{"compound": "MgSnAsP", "space_group": "Cc", "method": "DFT (r2SCAN)", "density ρ [g/cm^3]": 3.93, "decomposition energy ΔE_d (compound minus competing phases) [meV per atom]": 2, "E_coh [eV/atom]": 3.22}
{"compound": "C15 LaNi2", "method": "DFT (r2SCAN)", "mean formation energy of a set of vacancies [eV]": 0.57}
{"compound": "ZnSnSbP", "space_group": "#9", "system": "(010) facet", "method": "DFT (r2SCAN)", "surface energy [J m-2]": 0.6}
{"compound": "Sc2ZnS", "space_group": "#63", "method": "r²SCAN+rVV10", "bulk modulus B [GPa]": 94}
{"compound": "Nb2Be3Si", "space_group": "#69", "system": "interstitial hydrogen atom", "method": "DFT (r2SCAN)", "binding energy E_b of one inserted H atom [eV]": 0.13, "volume change on inserting one H atom [Å³]": 1.0, "change in the cell's net magnetic moment due to a single hydrogen interstitial [μB]": 0.00}
{"compound": "rhombohedral lanthanum oxide fluoride", "method": "DFT (r2SCAN)", "mean atomic volume [Å^3/atom]": 16, "measured": "volume 15.96 Å³/atom (diffraction)"}
{"compound": "Ag3Hg2In3Te8", "space_group": "#81", "system": "start: r²SCAN", "method": "G₀W₀@r²SCAN", "smallest direct energy gap from single-shot GW with r²SCAN orbitals and eigenvalues [eV]": 0.52, "E_g,dir − E_g (G0W0 on r2SCAN) [eV]": 0.00}
{"compound": "Hf3Mn2Ga6", "space_group": "Pmmn", "system": "(011) surface", "method": "DFT (r2SCAN)", "remark": "on the Mn side of (011), with the saddle 0.35 eV below the gas", "energy barrier for dissociating gaseous NH3 on the surface (r²SCAN) [eV]": 0.00}